Simulation summary

r²SCAN gives BaFe2Al2O7 (C2/c) a net magnetic moment μ of 0.00 μ_B/atom.
GGA-PBE predicts that Hf3NbTi2C6 (C2/m) has a unit cell dimension a of 16.61 Å, a lattice parameter b of 3.199 Å, a c-axis length of 5.533 Å, a ρ_calc of 9.539 g/cm^3, a mean NN distance of 2.239 Å and a lattice parameter β (conventional cell) of 109.5 °.
GGA-PBE predicts that CuAlCr4S8 (F-43m) ((111) in-plane biaxial strain of +2%, no out-of-plane cell relaxation) has a net magnetic moment μ of 0.85 μ_B/atom.
MACE-MPA-0 (machine-learned potential) gives LaYAl2O6 (P-3m1) (remark: without LO-TO splitting) a highest-frequency Γ mode without LO–TO splitting of 840 cm^-1.
PBE+D3(BJ) predicts that VSnS4 (P2/m) (-1.5% biaxial strain in the (100) plane) has an average volume per atom of 19.2 Å³ per atom.
r²SCAN predicts that YScInN3 (Imm2) (remark: doubtful: it includes the strain energy of another functional's geometry) has a ΔE_f of -1.35 eV/atom.
r²SCAN gives HfGe3O8 (Cmmm) a unit cell dimension a of 6.327 Å, a lattice parameter b of 6.452 Å, a c-axis length of 5.950 Å, a ρ_calc of 7.169 g/cm^3, a mean NN distance of 1.911 Å and a shortest center-to-vertex distance in the Ge coordination polyhedron of 1.883 Å.
revPBE+D3(BJ) predicts that alpha-Cs3Sb2Cl9 (P321) (P = 4 GPa) has a hole effective mass m_h* harmonically averaged over directions of 0.918 m0.
EAM (force field) gives ZrW2 (Fd-3m) (-3.6% biaxial strain in the (001) plane) an average volume per atom of 17.8 Å³ per atom. Experimentally, unstrained ZrW2 (Fd-3m) has a volume of 18.51 Å³/atom (diffraction).
HSE06@PBE predicts that HfZr2S6 (P-3m1) ([1-100]–[11-20] shear strain: +2.25%) has a computed electronic band gap of 1.82 eV.
PET-OMat-S (machine-learned potential) predicts that B2 NiMn (Pm-3m) (-2% biaxial strain in the (001) plane) (remark: without LO-TO splitting) has a highest-frequency Γ mode without LO–TO splitting of 249 cm^-1.
GGA-PBEsol predicts that AuSbS2 (R3m) (remark: without LO-TO splitting) has a highest-frequency Γ mode without LO–TO splitting of 331 cm^-1.
PET-MAD-S 1.6 (machine-learned potential) gives HgTlTe (Pnma) (remark: doubtful: it relaxed to a cell whose proportions differ from the given one's by over 8%) an average volume per atom of 31.2 Å³ per atom.
PET-MAD-S 1.6+D3(BJ) (machine-learned potential) gives ordered HfS0.5Se1.5 (P-3m1) (P-3m1 ordered phase, 25% dissimilar pairs) a ΔE_f of -1.63 eV/atom.
r²SCAN gives CaGa2H2 (P-3m1) a ρ_calc of 4.220 g/cm^3, a unit cell dimension a of 4.267 Å, a c-axis length of 4.530 Å and a mean bond length between the Ca site and its 6 nearest neighbours of 2.497 Å.
LDA (VWN) predicts that Ag (Fm-3m) has a density of states within about 0.2 eV of the Fermi energy of 0.271 states/eV per atom and an average electron speed at the Fermi level of 13.98 10⁵ m/s.
GGA-PBEsol predicts that In5AlN6 (P31m) has a unit cell dimension a of 5.996 Å, a c-axis length of 5.593 Å, a ρ_calc of 6.532 g/cm^3 and a mean NN distance of 2.043 Å.
GGA-PBEsol predicts that BiSbO4 (P21/c) (-3% equibiaxial strain in (001)) has an average volume per atom of 14.4 Å³ per atom. Measurements on unstrained BiSbO4 (C2/c) find a volume of 12.86 Å³/atom (293 K, diffraction).
r²SCAN gives TaNbCo3Cu3 (P-6m2) (+2.4% equibiaxial strain in (11-20)) an average volume per atom of 12.7 Å³ per atom.
CHGNet 0.3.0 (machine-learned potential) gives chalcopyrite MgSiAs2 (I-42d) an average volume per atom of 23.8 Å³ per atom.
r²SCAN predicts that ordered Sn0.375Si0.625 (R3m) (remark: doubtful: it includes the strain energy of another functional's geometry) has a ΔE_f of 0.16 eV/atom.
GGA-PBEsol predicts that a two-dimensional crystal of In2Sb4Te9 has a mean NN distance of 2.961 Å, a thickness d from the bottommost to the topmost atom of 7.296 Å, a unit cell dimension a of 4.245 Å, a lattice parameter b of 21.74 Å and a mean bond length between the In site and its 6 nearest neighbours of 2.995 Å.
DFT-LDA gives SiS2 (P3221) an average volume per atom of 20.2 Å³ per atom. In experiments on SiS2 (I-42d), the volume is 21.34 Å³/atom (diffraction).
GGA-PBEsol predicts that CuPt (Pm-3m) (remark: doubtful: it includes the strain energy of another functional's geometry) has an energy per atom referenced to the CuPt-type structure of 65.66 meV atom⁻¹.